First-principles data

Q: What does SevenNet-l3i5+D3(BJ) (machine-learned potential) give for BaAl2TiO6 in R32?
A: The lowest zone-centre optic mode frequency (negative when imaginary) is -309.2 cm⁻¹.

Q: What does SCAN give for ordered PbS0.75Se0.25 in Imma (remark: doubtful: it includes the strain energy of another functional's geometry)?
A: The ΔEf is -0.6 eV atom⁻¹.

Task: estimate the r2SCAN result for Hf2VC3 in C2/m.
Answer: theoretical density 10.93 g/cm^3 and average nearest-neighbour interatomic distance 2.222 angstrom

Task: estimate the PBE result for CsPt2Se3 in R-3m (at 6 gigapascals).
Answer: ΔV/V0 -15.80 %

Q: What does PBE0 give for AgCuHgI4 in P222?
A: The calculated bandgap energy is 1.7 eV.

Task: estimate the PBE result for NiPt in R-3m (at 1.5 GPa).
Answer: density of states N(E) averaged over approximately EF ± 0.2 eV 1.412 states/eV per atom, average Fermi velocity 3.404 10⁵ m/s, near-EF spin polarization -63.24 % and maximum atom-resolved spin moment 0.789 μ_B
Experimentally, Ni0.5Pt0.5 (alloy, Fm-3m) at ambient pressure has an ordered moment of 0.28 μB (for Ni, magnetic diffuse neutron scattering).

Task: estimate the SevenNet-0 (machine-learned potential) result for MgCdIn4O8 in F-43m (-3% strain along the [110] axis, no transverse cell relaxation).
Answer: strain energy per atom 7.552 meV atom⁻¹ and longitudinal stress in uniaxial tension (+) or compression (−) -5.914 GPa

Q: What does PBEsol give for SrZrPt4 in F-43m (+0.75% biaxial strain in the (110) plane)?
A: The density of states N(E) averaged over approximately EF ± 0.2 eV is 0.491 states/eV per atom, the strain energy per atom is 1.324 meV atom⁻¹ and the average of the two in-plane principal stresses (tension taken as positive) is 1.451 GPa.

Q: What does PBE+U give for Ba2NiGaF9 in P21?
A: The ΔEf is -3.4 eV atom⁻¹.

Q: What does PBE give for B2 CoAl in Pm-3m (-1% uniaxial strain along [111])?
A: The a-axis lattice constant is 2.845 angstrom, the theoretical density is 6.194 g/cm^3, the average nearest-neighbour interatomic distance is 2.444 angstrom, the shortest Al nearest-neighbour distance is 2.444 angstrom, the maximum first-shell bond length around aluminum is 2.471 angstrom and the ⟨ε⊥⟩ is 0.186 %.
Experimentally, unstrained CoAl (β, Pm-3m) has a = 2.854 Å. Experimentally, unstrained CoAl (Pm-3m) has a density of 6.1 g/cm³.

Task: estimate the PBEsol result for Mg4HfTiSe8 in P2221.
Answer: hole conductivity effective mass (directional harmonic mean) 0.492 m_0

Q: What does LDA give for Ta2O5 in Cmmm?
A: The calculated bandgap energy is 2.0 eV.
As measured, Ta2O5 (phase not stated) has a band gap of 4.0 eV.

Q: What does r2SCAN give for MnNi6Pt in P4/mmm?
A: The density of states N(E) averaged over approximately EF ± 0.2 eV is 1.478 states/eV per atom, the near-EF spin polarization is 39.58 % and the maximum atom-resolved spin moment is 3.736 μ_B.

Q: What does PET-OMAD-S (machine-learned potential) give for InGa3B2P6 in P-4m2?
A: The ΔEf is -0.2 eV atom⁻¹.

Task: estimate the PBE result for TiTaAl2 in P2/m.
Answer: a-axis lattice constant 5.041 angstrom, unit-cell parameter b 2.855 angstrom, length of lattice vector c 5.095 angstrom, theoretical density 6.901 g/cm^3, average nearest-neighbour interatomic distance 2.838 angstrom and conventional unit cell angle β 111.9 °

Task: estimate the PBE+D3 result for zinc-blende GaP in F-43m.
Answer: calculated lowest direct bandgap 1.645 eV
When it is measured, the smallest direct gap is 2.78 eV (zincblende, 300 K).